DFT results

PBEsol run on Mn1 Ni2 Pt1 (space group Pmm2), biaxially strained by -2% in the (001) plane finished: near-Fermi-level density of states (DOS, window half-width ≈ 0.2 eV) = 1.129 states/eV per atom, Fermi velocity averaged over the Fermi surface = 2.312 10⁵ m/s, spin polarisation of the electronic states near the Fermi level = -0.05 %, maximum local spin moment = 3.289 μ_B, strain energy = 9.795 meV atom⁻¹, avg. in-plane stress (+ = tension) = -6.443 GPa
PBEsol run on Fe1 Mn1 O6 Ti2 (space group R3), 4.5 GPa finished: near-Fermi-level density of states (DOS, window half-width ≈ 0.2 eV) = 0.398 states/eV per atom, spin polarisation of the electronic states near the Fermi level = 88.21 %, maximum local spin moment = 3.432 μ_B
PBE run on Mg1 W1 (space group Cmmm), +1.5% biaxial strain parallel to (001), zero out-of-plane strain finished: near-Fermi-level density of states (DOS, window half-width ≈ 0.2 eV) = 0.559 states/eV per atom, Fermi velocity averaged over the Fermi surface = 4.964 10⁵ m/s, strain energy = 9.443 meV atom⁻¹, avg. in-plane stress (+ = tension) = 5.655 GPa
WC run on Fe2 P1 (space group P-62m) finished: near-Fermi-level density of states (DOS, window half-width ≈ 0.2 eV) = 1.110 states/eV per atom, spin polarisation of the electronic states near the Fermi level = -39.41 %, maximum local spin moment = 2.027 μ_B; vs experiment: ordered moment = 0.92 μB (single crystal, for Fe, 77 K, polarized neutron diffraction at liquid-nitrogen temperature)
WC run on Hf2 N5 V1 Zr2 (space group R-3m) finished: near-Fermi-level density of states (DOS, window half-width ≈ 0.2 eV) = 0.408 states/eV per atom
PBEsol run on MoAg (space group P-6m2) finished: near-Fermi-level density of states (DOS, window half-width ≈ 0.2 eV) = 0.733 states/eV per atom, Fermi velocity averaged over the Fermi surface = 5.924 10⁵ m/s
PW91 run on Nb1 O6 Ru1 Sr2 (space group P4/mmm) finished: near-Fermi-level density of states (DOS, window half-width ≈ 0.2 eV) = 0.237 states/eV per atom, maximum local spin moment = 0.868 μ_B
LDA (VWN) run on N1 Ta1 (space group P6_3mc) finished: near-Fermi-level density of states (DOS, window half-width ≈ 0.2 eV) = 0.224 states/eV per atom, Fermi velocity averaged over the Fermi surface = 2.817 10⁵ m/s
PBEsol run on Si4 Ta1 Ti2 Zr1 (space group Pmmm), 4 GPa finished: near-Fermi-level density of states (DOS, window half-width ≈ 0.2 eV) = 0.514 states/eV per atom
PBEsol run on N1 W1 (space group P6_3mc) finished: near-Fermi-level density of states (DOS, window half-width ≈ 0.2 eV) = 0.686 states/eV per atom, G_VRH = 76.86 GPa, E_VRH = 213.6 GPa, elastic stiffness constant C11 = 383.9 GPa, elastic stiffness constant C12 = 257.1 GPa, elastic stiffness constant C13 = 254.8 GPa; vs experiment: N1 W1 (phase not stated): Young's modulus = 390 GPa (single crystal)
PBEsol run on TaSbSe5 (space group I4mm) finished: near-Fermi-level density of states (DOS, window half-width ≈ 0.2 eV) = 0.430 states/eV per atom
r2SCAN+D3(BJ) run on Ge5 Si2 Sn1 (space group P3m1) finished: near-Fermi-level density of states (DOS, window half-width ≈ 0.2 eV) = 0.057 states/eV per atom
r2SCAN run on Al1 Ga1 In3 N2 Sb3 (space group Cm) finished: near-Fermi-level density of states (DOS, window half-width ≈ 0.2 eV) = 0.157 states/eV per atom
r2SCAN run on K1 Te2 V1 (space group R3m) finished: near-Fermi-level density of states (DOS, window half-width ≈ 0.2 eV) = 0.816 states/eV per atom, Fermi velocity averaged over the Fermi surface = 1.466 10⁵ m/s, spin polarisation of the electronic states near the Fermi level = 93.87 %, maximum local spin moment = 2.210 μ_B
PBEsol run on Hg1 Se1 Sn1 Te1 (space group Pmm2), under uniaxial strain of +4.5% in the [010] direction finished: near-Fermi-level density of states (DOS, window half-width ≈ 0.2 eV) = 0.255 states/eV per atom, Fermi velocity averaged over the Fermi surface = 7.480 10⁵ m/s, stress along the uniaxial loading direction (positive for tension) = 3.389 GPa
PBEsol run on MnPC (space group Pmm2), on the lattice of RePC finished: near-Fermi-level density of states (DOS, window half-width ≈ 0.2 eV) = 0.415 states/eV per atom, spin polarisation of the electronic states near the Fermi level = -44.30 %, maximum local spin moment = 3.444 μ_B